Calculated properties

Compound, Space group, Functional, Remark, Result, observed
K5Ga2O5(NO3), P-62c, HSE06 hybrid DFT, -, calculated least direct gap 2.82 eV; calculated band gap with spin-orbit coupling 2.77 eV, -
calcium magnesium silicide, F-43m, HSE06 hybrid DFT, -, calculated least direct gap 1.69 eV, CaMgSi (Pnma): band gap 0.26 eV (photoemission)
AuGaTe2, I-42m, r2SCANh, -, calculated least direct gap 1.29 eV; calculated band gap with spin-orbit coupling 1.16 eV; density 6.70 g/cm³; energy above competing phases 44 meV/atom, -
Ba4Fe5Ga3O16, P1, HSE06 hybrid DFT, -, calculated least direct gap 4.68 eV; density 4.93 g/cm³; energy above competing phases 6 meV/atom, -
Co2Sc2Se5, P-1, r2SCAN+rVV10, -, calculated least direct gap 0.43 eV, -
BiScTe3, P63mc, r2SCAN+rVV10, -, calculated least direct gap 1.28 eV, -
HoCu2O4, C2/c, HSE06 hybrid DFT, 4f levels left out, calculated least direct gap 2.15 eV, -
Cu3VO6, P-1, HSE06 hybrid DFT, -, calculated least direct gap 2.21 eV; density 4.55 g/cm³, -